Computed values

LDA gives zinc blende ZnS in F-43m (+0.8% equibiaxial strain in (001)) a calculated band gap of 1.99 eV. Experiment gives unstrained ZnS (zincblende, F-43m) a band gap of 3.68 eV (300 K).
PBEsol gives Ag3In in P-3m1 a volume of 18.2 Å³/atom. In experiments on Ag3In (Pm-3m), the volume is 17.79 Å³/atom (diffraction).
PBEsol predicts that L12 Pt3Zn in Pm-3m has a density of 18.56 g/cm³, an avg. NN distance rNN of 2.740 angstrom, an a-axis length of 3.875 angstrom and an avg. NN distance at the Zn site (12 neighbors) of 2.740 angstrom. In experiments on it, a = 3.89 Å (L1_2, stable below about 800 C).
PBEsol gives TiSiC2 in P3m1 (uniaxially strained by +2% along [0001], zero transverse strain) (remark: doubtful) a me* of 0.29 m_e.
LDA predicts that Pb4SeS3 in Pm-3m has a Hill shear modulus of 33.66 GPa, an isotropic Young's modulus in the Voigt–Reuss–Hill (VRH) scheme of 85.89 GPa, a highest zone-center phonon frequency of the computed cell of 120.4 cm-1, an energy relative to the composition-weighted average of PbSe and PbS in their Fm-3m forms of 10.12 meV/atom, a Poisson's ratio (Voigt–Reuss–Hill average) of 0.276 and an aggregate compressional wave velocity VP of 3.652 km s⁻¹.
SCAN gives iron in Fm-3m (remark: doubtful) an electronic density of states near the Fermi level (within about 0.2 eV) of 1.548 states/eV per atom and an avg. Fermi velocity vF of 3.831 10⁵ m/s.
PBEsol gives In2GaP3 in I-4m2 a C33 of 105.9 GPa, a C44 of 48.12 GPa, a Poisson's ratio (Voigt–Reuss–Hill average) of 0.279, an empirically estimated Vickers hardness of 5.595 GPa, an aggregate compressional wave velocity VP of 5.120 km s⁻¹ and a polycrystalline shear wave velocity of 2.834 km s⁻¹.
PET-OMAD-S (machine-learned potential) gives rutile GeO2 in P42/mnm (at 8 GPa) a Hill shear modulus of 106.2 GPa, an isotropic Young's modulus in the Voigt–Reuss–Hill (VRH) scheme of 280.9 GPa, a C11 of 294.5 GPa, a C12 of 261.1 GPa, a C13 of 184.5 GPa and a C33 of 572.9 GPa. Experiment gives GeO2 (P42/mnm) at ambient pressure a C11 of 337.2 GPa (single crystal, ultrasonics), a C12 of 188.2 GPa (single crystal, ultrasonics) and a C33 of 599.4 GPa (single crystal, ultrasonics). Experiment gives GeO2 (rutile structure, P42/mnm) at ambient pressure a C13 of 187.4 GPa (298 K). Experiment gives GeO2 (tetragonal, P42/mnm) at ambient pressure a shear modulus of 150 GPa and a Young's modulus of 378 GPa (isotropic average).
PET-OMat-S (machine-learned potential) gives γ-TiAl in P4/mmm (+1% uniaxial strain along [110]) an E_strain of 0.598 meV/atom and a uniaxial normal stress (compression negative) of 1.139 GPa.
PET-OMAD-S (machine-learned potential) predicts that Al3AsSb2 in P3m1 (uniaxial [0001] strain of -1.5%) has an E_strain of 1.806 meV/atom and a uniaxial normal stress (compression negative) of -1.433 GPa.
WC predicts that LuAuGe in P6_3mc (remark: doubtful: it includes the strain energy of another functional's geometry) has a formation enthalpy of -0.80 eV per atom.
LDA (VWN) gives BaAlGeH in P3m1 (-2% equibiaxial strain in (0001)) a calculated min. direct gap of 1.283 eV.